Simulation summary

Calculations on Co9Mo [P-6m2, #187] ((0001)-plane biaxial strain: -0.8%) with DFT (PBEsol) yield a density of states within about 0.2 eV of the Fermi level of 0.935 states/eV per atom, a spin polarisation near the Fermi level of -41.21 %, a largest spin moment on one atom of 1.645 μB, an energy relative to the unstrained cell of 2.082 meV/atom and a mean in-plane stress, positive in tension of -3.854 GPa. With PET-OMat-S (machine-learned potential), we obtain for FeCo6Pt [P4/mmm] (+0.75% biaxial strain in the (110) plane) an energy relative to the unstrained cell of 1.426 meV/atom and a mean in-plane stress, positive in tension of 2.566 GPa. With revPBE, we obtain for NiPtSi2 [Pmn21, #31] ((100)-plane biaxial strain: +0.8%) a density of states within about 0.2 eV of the Fermi level of 0.312 states/eV per atom. Calculations on Co4B3 [C2/c, #15] with MACE-MPA-0 (machine-learned potential) yield a bulk modulus of 235 GPa. With PET-OMAD-S (machine-learned potential), we obtain for InBN2 [P-4m2, #115] a lowest optical phonon at the zone centre (negative if imaginary) of 252.2 cm⁻¹. Calculations on ZnCdMgO3 [P3m1, #156] with GW (G0W0@PBE) yield a calculated band gap of 1.20 eV. With PBE+D3(BJ), we obtain for MoWS2Se2 [P-6m2, #187] a density of 7.501 g/cm³, a mean distance to the nearest neighbour of 2.470 Å, a lattice constant a of 3.214 Å, a lattice constant c of 12.42 Å and a mean distance from the W site to its 6 nearest neighbours of 2.525 Å. Calculations on AlSc7N8 [C2/m, #12] ([010] axis strained uniaxially by +1.5%) with MACE-MPA-0 (machine-learned potential) yield an energy relative to the unstrained cell of 2.825 meV/atom and a uniaxial stress, positive in tension of 5.358 GPa. With MACE-MPA-0+D3(BJ) (machine-learned potential), we obtain for Al7InN8 [P3m1, #156] ((10-10)-plane biaxial strain: +2%) an energy relative to the unstrained cell of 8.842 meV/atom and a mean in-plane stress, positive in tension of 6.384 GPa. With DFT (PBE), we obtain for KNbO3 [P4mm] (-1.6% biaxial strain in the (001) plane) (remark: doubtful) a lattice constant c of 4.474 Å, a density of 4.325 g/cm³ and a strain normal to the (001) plane of 6.287 %. Experiment gives unstrained KNbO3 (Amm2) a density of 4630 kg/m³ (single crystal). Experiment gives unstrained KNbO3 (tetragonal perovskite, P4mm) a = 4.002, c = 4.064 Å. With DFT (PBEsol), we obtain for Pt6SbP [I4mm] a density of states within about 0.2 eV of the Fermi level of 0.397 states/eV per atom. Calculations on Si2GeO6 [C222] (at 20 GPa) with mBJ yield a calculated band gap of 4.89 eV. With MACE-MPA-0 (machine-learned potential), we obtain for Ga3LuO6 [Cm, #8] a volume of 12.5 Å³/atom. With r2SCAN meta-GGA, we obtain for AlScN2 [C2/m, #12] a formation energy of -1.67 eV/atom. Calculations on Sn3WS3Se5 [P3m1, #156] with r²SCAN+rVV10 yield a density of states within about 0.4 eV of the Fermi level of 0.214 states/eV per atom. Calculations on Mo2GaLiO8 [P-1, #2] ((010)-plane biaxial strain: -3.6%) with r2SCAN meta-GGA yield a volume of 12.4 Å³/atom. As measured, unstrained Mo2GaLiO8 (P-1) has a volume of 12.93 Å³/atom (293 K, diffraction). With GW (G0W0@PBE), we obtain for parascandolaite (MgKF3) ((110)-plane biaxial strain: -0.5%) a calculated band gap of 11.14 eV. Calculations on Ti2HfN3 [C2/m, #12] ((001)-plane biaxial strain: -3%) with DFT (PBEsol) yield a longest distance from Ti to its first shell of neighbours of 2.149 Å and a strain normal to the (001) plane of 2.106 %. Calculations on HfTiSr2O6 [P4mm, #99] with r2SCAN meta-GGA (remark: doubtful: it includes the strain energy of another functional's geometry) yield a formation energy of -3.59 eV/atom. Calculations on AlCuTe2 [P3m1, #156] ((0001)-plane biaxial strain: -0.5%) with DFT (PBEsol) yield a strain normal to the (0001) plane of 0.292 %. Calculations on CoPt7Si8 [Pm] with PET-OMat-S (machine-learned potential) yield a shear modulus (Hill average) of 62.37 GPa, a Young's modulus (Hill average) of 167.4 GPa, a Poisson's ratio (Hill average) of 0.342, a longitudinal speed of sound in a polycrystal of 4.750 km/s, a transverse speed of sound in a polycrystal of 2.326 km/s and an elastic Debye temperature of 316.5 K. Calculations on a 2D sheet of Ga2SeS with r2SCAN meta-GGA (remark: doubtful) yield an electron affinity of 3.69 eV. Calculations on AlGaSb2 [C2/m, #12] with PET-OMAD-S (machine-learned potential) yield a shear modulus (Hill average) of 24.24 GPa, a Young's modulus (Hill average) of 63.72 GPa, a Poisson's ratio (Hill average) of 0.314, a longitudinal speed of sound in a polycrystal of 3.789 km/s, a transverse speed of sound in a polycrystal of 1.973 km/s and an elastic Debye temperature of 232.2 K. Calculations on NbReS3Te [P3m1] with PBE+D3(BJ) yield a density of states within about 0.2 eV of the Fermi level of 0.605 states/eV per atom.